DFT results

When wurtzite ZnO with Cd on 50% of the cation sites (stress-free, one quasi-random Zn24Cd24O48 cell) is calculated with r2SCAN (remark: not checked against measurements), the lattice constant a is 3.430 Å and the lattice constant c is 5.430 Å.
We ran LDA on (La, Al) co-substituted perovskite SrTiO3 (3 La on Sr sites and 3 Al on Ti sites per 8 formula units) (one SQS supercell relaxed to zero stress, P1 symmetry, pseudocubic a ≤ b ≤ c) (remark: not checked against measurements) and found that its lattice constant a is 3.798 Å, its lattice constant b is 3.799 Å, its lattice constant c is 3.844 Å, its volume per formula unit is 55.46 Å³ and its mean bond angle at the anions that join octahedra is 169.9 degrees.
When Hf-doped layered hexagonal Al0.67Sc0.33N with charge-compensating cation vacancies (Hf on 12.5%, vacancies on 4.17% of cation sites), layers held flat (cell and ions relaxed to zero stress, single Al24Sc16Hf6N48 SQS cell) is calculated with r2SCAN (remark: not checked against measurements), the lattice constant a is 3.496 Å and the lattice constant c is 4.376 Å.
We ran PBEsol on layered hexagonal (held flat) GaN with Ca on 6.25% of the cation sites and compensating vacancies on 2.08% of the N sites (stress-free, one quasi-random Ga45Ca3N47 cell) (remark: not checked against measurements) and found that its lattice constant a is 3.364 Å and its lattice constant c is 4.640 Å.
When scandium-doped Hf0.5Zr0.5O2 in the polar Pca2_1 phase, Sc on 12.5% of cation sites with compensating V_O on 3.12% of O sites ((111) film, εxx = εyy = 0%, single SQS cell (Hf14Zr14Sc4O62)) is calculated with r2SCAN (remark: not checked against measurements), the lattice constant a is 5.231 Å, the lattice constant b is 5.059 Å and the lattice constant c is 5.102 Å.
We ran PBEsol on polar orthorhombic (Pca21) Hf0.25Zr0.75O2 (stress-free, one quasi-random Zr24Hf8O64 cell) and found that its lattice constant a is 5.250 Å, its lattice constant b is 5.042 Å and its lattice constant c is 5.063 Å.
We ran r2SCAN on wurtzite AlN co-doped with Li (16.7% of cation sites) and P (16.7% of cation sites) (cell and ions relaxed to zero stress, single Al32Li8P8N48 SQS cell) (remark: not checked against measurements) and found that its lattice constant a is 3.097 Å and its lattice constant c is 4.933 Å.
When wurtzite Al0.83Sc0.17N with In on 8.33% of the cation sites (stress-free, one quasi-random Al36Sc8In4N48 cell) is calculated with PBEsol (remark: not checked against measurements), the lattice constant a is 3.218 Å and the lattice constant c is 5.072 Å.
When Sr3Al2Sn2 [No. 71] (a is the shortest and c the longest lattice vector) is calculated with r2SCAN, the lattice constant a is 4.494 Å, the lattice constant b is 4.990 Å and the lattice constant c is 19.931 Å. When it is measured, a = 4.465, b = 4.944, c = 19.795 Å (diffraction, on the paper's own axes).
We ran r2SCAN+rVV10 on sphalerite-structure AlN:Y (4.17 at.% of cations) (cell and ions relaxed to zero stress, single Al46Y2N48 SQS cell) (remark: not checked against measurements) and found that its lattice constant a is 4.402 Å.
When wurtzite AlN co-doped with Ca (4.17% of cation sites) and V (2.08% of cation sites) (cell and ions relaxed to zero stress, single Al45Ca2VN48 SQS cell) is calculated with r2SCAN+rVV10 (remark: not checked against measurements), the lattice constant a is 3.134 Å and the lattice constant c is 5.000 Å.
We ran r2SCAN on polar orthorhombic (Pca21) Hf0.5Zr0.5O2 ((111) film at -2% biaxial strain, one quasi-random Hf16Zr16O64 cell) (remark: not checked against measurements) and found that its lattice constant a is 5.216 Å, its lattice constant b is 5.017 Å and its lattice constant c is 5.047 Å.
We ran PBEsol on polar orthorhombic HfO2 (space group Pca2_1) with 6.25% of the cations replaced by Y and 6.25% by Ta ((001) film, εxx = εyy = +2%, single SQS cell (Hf28Y2Ta2O64)) (remark: not checked against measurements) and found that its lattice constant a is 5.340 Å, its lattice constant b is 5.130 Å and its lattice constant c is 4.995 Å.
We ran r2SCAN on Ru2NbAl [Fm-3m] (remark: it has a gap in HSE06, so may be no metal) and found that its lattice constant a is 6.1545 Å. Experimentally, it has a = 6.135 Å (diffraction).
When nickel-doped Hf0.5Zr0.5O2 in the polar Pca2_1 phase, Ni on 9.38% of cation sites with compensating V_O on 4.69% of O sites (cell and ions relaxed to zero stress, single Zr15Hf14Ni3O61 SQS cell) is calculated with r2SCAN+rVV10 (remark: not checked against measurements), the lattice constant a is 5.211 Å, the lattice constant b is 5.034 Å and the lattice constant c is 5.064 Å.
When perovskite SrTiO3 with 2 In substituting for Ti and 1 O vacancy per 8 formula units (stress-free P1 cell, most stable ordering found, pseudocubic frame with a ≤ b ≤ c) is calculated with PBEsol (remark: not checked against measurements), the lattice constant a is 3.907 Å, the lattice constant b is 3.942 Å, the lattice constant c is 4.000 Å, the volume per formula unit is 61.60 Å³, the mean bond angle at the anions that join octahedra is 165.2 degrees and the largest deviation of a cell angle from 90° is 0.3 degrees.